DFT results

| Compound | Space group | Case | Theory | Remark | Result | experiment |
|---|---|---|---|---|---|---|
| Li2ZnSiTe4 | I-42m, tetragonal | - | r2SCAN+rVV10 | - | net magnetic moment μ 0.00 μB per atom | - |
| Na2Nb4O11 | Cc, monoclinic | - | an optimally tuned hybrid with spin-orbit coupling | - | calculated electronic band gap 4.62 eV | Na2Nb4O11 (C2/c): band gap = 3.6 eV (powder) |
| Sc8TiSi7O28 | Cm, monoclinic | nonmagnetic calculation | r2SCAN0 | - | calculated electronic band gap 7.31 eV | - |
| TaFePt2 | I4/mmm, tetragonal | - | r2SCAN | - | E_f -0.61 eV per atom | - |
| (11-1)-oriented Ir3Ge4 surface | C2/m, monoclinic | - | RPBE | - | ΔE_H (RPBE) -0.42 eV; *OH adsorption energy ΔE from RPBE -0.18 eV; H adsorption energy minus OH adsorption energy (RPBE) -0.24 eV | - |
| Er4Pd3Cu | Pmm2, orthorhombic | - | r2SCAN | 4f moments left out | net magnetic moment μ 0.00 μB per atom | - |
| YU2O7 | I4, tetragonal | - | r2SCAN | - | mean atomic volume 12.3 Å^3/atom | - |
| (101)-oriented BaSr2SiO5 surface | I4/mcm, tetragonal | - | r2SCAN | may be polar | specific surface energy 1.36 J m⁻² | - |
| (121)-oriented YMoO3 surface | Pnma, orthorhombic | - | band alignment (HSE06, as a correction to r2SCAN+U+rVV10) | about 0.6 eV more on a face of like energy | ΔEc relative to GaAs (HSE06, most stable surface) 1.92 eV | - |
| Ca3Mn2O7 | I4/mmm, tetragonal | - | r2SCAN | - | E_f -2.72 eV per atom | - |
| CuPt-ordered GaAs0.5P0.5 | R3m, rhombohedral | - | r2SCAN | - | rigidity modulus 52 GPa; E-modulus 129 GPa | - |
| SrZnSb2 | Pnma | - | r2SCAN | - | K0 40 GPa | - |
| Cd3ZnTe4 | I-42m | neutral Cd vacancy, Cd-rich | r2SCAN+rVV10 | - | E_form 2.70 eV | - |
| ZnAuInSe3 | Cm, monoclinic | - | r2SCAN+rVV10 | - | mean atomic volume 25.6 Å^3/atom | - |
| HfB2O5 | P21/c | neutral Hf vacancy, Hf-rich | r2SCAN | - | E_form 16.72 eV | - |
| Si2Te | Cmcm | - | r2SCAN+rVV10 | - | energy cost of exfoliation per unit area (ΔE_exf) 20.3 meV/Å^2; non-dispersion part of the exfoliation energy 5.64 meV/Å^2 | - |